Simulation summary

| formula | symmetry | case | functional | remark | result | experimental value |
|---|---|---|---|---|---|---|
| Hg2Sb2Se5S | - | sheet | GLLB-SC | - | orientationally averaged effective hole mass (harmonic average) 0.321 m_0 | - |
| SiSSe | P3m1 | freestanding sheet, 2 layers | PET-MAD-S 1.6+D3(BJ) (machine-learned potential) | - | cleavage energy 0.38 J m-2 | - |
| WMoSe4 | Pmmn | sheet, 2 layers | PBE+D3(BJ) | doubtful | conduction-band effective mass 0.95 m_0 | - |
| KCsAs2F12 | P-1 | - | SevenNet-l3i5 (machine-learned potential) | - | arithmetic mean of the Voigt and Reuss shear moduli 5.10 GPa; Hill-averaged Young's modulus 13.64 GPa | - |
| intermetallic TaW2 | P-3m1 | - | DFT-r2SCAN | doubtful | mean Fermi velocity ⟨v_F⟩ 7.198 10⁵ m/s | - |
| CsCl-type AlIr | - | (110) face, 8.5 Å film | DFT-PBE | doubtful: it includes the strain energy of another functional's geometry | specific surface energy 1.84 J m-2 | - |
| GaSc2N3 | P-3m1 | (10-10) surface, 10.9 Å film | DFT-PBE | - | conduction band minimum below the vacuum level 3.25 eV | - |
| SnSi3C4 | P-43m | - | DFT (LDA) | - | bulk modulus B_0 203 GPa | - |
| intermetallic AgAl | P-6m2 | (11-20) face, 4.5 Å film | PBE+D3(BJ) | - | workfunction 4.40 eV | - |
| BiSbSeTe2 | R3m | - | PET-OMat-S+D3(BJ) (machine-learned potential) | - | arithmetic mean of the Voigt and Reuss shear moduli 22.04 GPa; Hill-averaged Young's modulus 56.62 GPa; elastic modulus C11 82.03 GPa; elastic modulus C12 25.86 GPa; elastic modulus C13 33.02 GPa; elastic modulus C33 52.43 GPa | - |
| GaIn5AsSb5 | Cm | - | PBE+D3 | - | ΔE_f -0.13 eV/atom | - |
| hafnium oxide HfO2 | - | (001)-oriented film, about 8 Å thick, with V for the outermost Hf | DFT (LDA) | - | maximum spin magnetic moment on a single atom 0.867 Bohr magnetons | - |
| intermetallic TaNbW2 | C2/c | (001) face, 4.6 Å film | DFT (LDA) | - | density of states within about 0.2 eV of the Fermi energy 1.307 states/eV per atom | - |
| zirconium nitride ZrN | I4/mmm | - | DFT-r2SCAN | - | density of states within about 0.4 eV of the Fermi energy 0.323 states/eV per atom | - |
| zirconium platinum silicide ZrPtSi2 | Pmn2_1 | - | PW91 | doubtful: it includes the strain energy of another functional's geometry | ΔE_f -0.69 eV/atom | - |
| Cu2O | Pn-3m | - | DFT-PBEsol | - | lattice parameter a 4.224 angstrom | a = 4.27 Å |
| cesium indium oxide CsInO2 | P6_3/mmc | (11-20) face, 8.5 Å film | LAK | doubtful: it includes the strain energy of another functional's geometry | specific surface energy 0.45 J m-2 | - |
| hafnium zirconium titanium oxide HfZrTi2O8 | P2 | neutral antisite Hf on the Ti sublattice (site 1 of 2), 24-atom cell, from the pure elements | optB88-vdW | doubtful: it includes the strain energy of another functional's geometry | defect formation energy -0.85 eV | - |
| Al2GaSbAs2 | I-4m2 | (100) face, 8.4 Å film | PBE+D3 | doubtful: it includes the strain energy of another functional's geometry | specific surface energy 0.75 J m-2 | - |
| Hf2CH | R-3m | (10-10) face, 3.8 Å film | DFT (LDA) | - | density of states within about 0.2 eV of the Fermi energy 0.923 states/eV per atom | - |
| indium gallium aluminum antimonide InGaAl2Sb4 | Cm | (010) face, 8.8 Å film | revPBE+D3 | - | ionization potential 4.48 eV | - |
| CdHgZnSe3 | P3m1 | (11-20) surface, 8.6 Å film | PET-OMat-S (machine-learned potential) | - | specific surface energy 0.18 J m-2 | - |
| magnesium cobalt oxide MgCoO2 | Pmn2_1 | (100) face, 4.9 Å film | PBE+U | not the ground state | ionization potential 3.99 eV | - |
| hexagonal close-packed Zn | - | - | DFT-PBEsol | - | V/N 14.2 A^3/atom | volume 15.21 Å³/atom (diffraction) |